Simulation summary

RaTaSe3 in P63/mmc by r²SCAN+rVV10 -> E_form -1.5 eV/atom
macedonite (PbTiO3) by DFT-r2SCAN -> E_form -2.6 eV/atom [measured: formation enthalpy -1191 kJ/mol, or -2.468 eV/atom (single crystal, 298 K, Knudsen effusion mass spectrometry with DSC heat capacities)]
HoPtGa in Pnma by DFT-r2SCAN -> E_form -1.2 eV/atom
Tl3TaTe4 in I-43m by DFT-r2SCAN -> E_form -0.4 eV/atom